DFT results

YNi2Al2 [I4/mmm, tetragonal], (100) surface plane, film 8.1 angstroms in thickness; LDA (remark: doubtful: it includes the strain energy of another functional's geometry); surface energy 1.75 J/m²
Ti4C3Ge MAX phase, In atom occupying a Ge lattice site (In_Ge), 16.7% In substitution; r2SCAN; lattice constant a 3.092 Å; lattice constant c 22.96 Å; mean distance from the doped site to its 12 nearest neighbours 2.972 Å; change in volume per atom 1.203 %
A15 Nb3Rh; HSEsol; density of states within about 0.4 eV of the Fermi level 0.556 states/eV per atom
MgAg2SiTe3S [Cm, monoclinic]; r²SCAN+D4; hole mass (harmonic mean over directions) 0.558 m_e
LaScPt2Ge2 [P-3m1, trigonal], (10-10) surface plane, film 11.3 angstroms in thickness; vdW-DF-C09; density of states within about 0.2 eV of the Fermi level 0.625 states/eV per atom
KNa2Ga3Te6 [C2/m, monoclinic]; LDA (remark: doubtful: it includes the strain energy of another functional's geometry); energy of formation -0.43 eV per atom
Ti2Nb2CN3 [C2/m, monoclinic], (010) surface plane, film 6.1 angstroms in thickness; r2SCAN; surface energy 2.88 J/m²
Ru3IrCu2Al6 [P4/mmm, tetragonal]; r2SCAN; lattice constant a 3.004 Å; lattice constant c 17.55 Å
HfTiInAl [P4mm, tetragonal], Zr atom occupying a Hf lattice site (Zr_Hf), site fraction 1/8; SG4; density of states within about 0.4 eV of the Fermi level 0.761 states/eV per atom
CuBiS2 [Fdd2, orthorhombic], (100) surface plane, film 3.8 angstroms in thickness; HSE06; ionization potential 4.93 eV
zirconium diselenide (ZrSe2) [P63mc, hexagonal], freestanding sheet, 2 monolayers; HSE12; electron affinity 4.97 eV [experiment: ZrSe2 (P-3m1): electron affinity 5.02 eV ((001) face, photoemission threshold minus known band gap)]
Ga2Se2Te [I41md, tetragonal], Cd atom occupying a Ga lattice site (Cd_Ga), site fraction 1/12; optPBE-vdW (remark: doubtful: it includes the strain energy of another functional's geometry); substitution energy 0.91 eV